CuAcGe (P6₃/mmc, #194) by r2SCAN meta-GGA → E_form -0.68 eV/atom
Na4PdSe2S (C2/m) by optB86b-vdW → E_form -0.87 eV/atom
ordered TlBr₀.₂₅Cl₀.₇₅ (Im3̄m, #229) by a fit to the RPA's screening (on r2SCAN's bands) → range-separation parameter of the model dielectric function 1.21 Å⁻¹
cinnabar-type HgTe by HSE06 hybrid DFT → computed direct gap Eg^dir 1.42 eV; vs observed: HgTe (F-43m): band gap = 0.0 eV (300 K)
MnLiP (Imma, #74) by r2SCAN+rVV10 → E_form -0.73 eV/atom
LiMo2SbO8 (C2) by a learned potential, which relaxed it where DFT didn't → volume V from ML-potential-only geometry optimization 16.17 Å^3/atom, ΔEf (MLIP-only relaxation) -1.917 eV/atom, energy above the convex hull after relaxation with a machine-learned potential alone 83 meV/atom
Be₂SiO₄ (I4̄2d, #122) by HSE06 hybrid DFT → computed band gap 8.06 eV; vs observed: Be2SiO4 (R-3): band gap = 8.5 eV (single crystal, 300 K, estimate from VUV reflection and luminescence excitation spectra)
PdMnTe₂ (P3̄m1, #164) by r2SCAN meta-GGA → E_form -0.39 eV/atom
CaCsCl₃ (R3̄c, #167) by GW (G0W0@r2SCAN) → computed band gap 8.59 eV
Co₄La₄O₁₁ (Pm, #6) by r2SCAN meta-GGA → maximal altermagnetic spin-splitting energy 0.10 eV, average altermagnetic spin splitting 0.011 eV, E(lowest non-altermagnetic order) − E(lowest altermagnetic order) 10.2 meV per magnetic atom
Sn₂OF₂ (C2/m, #12) by HSE06+D3 → E_form -1.89 eV/atom
Ta₂CSe₂ (P3m1, #156) by r2SCAN+rVV10 → E_form -0.93 eV/atom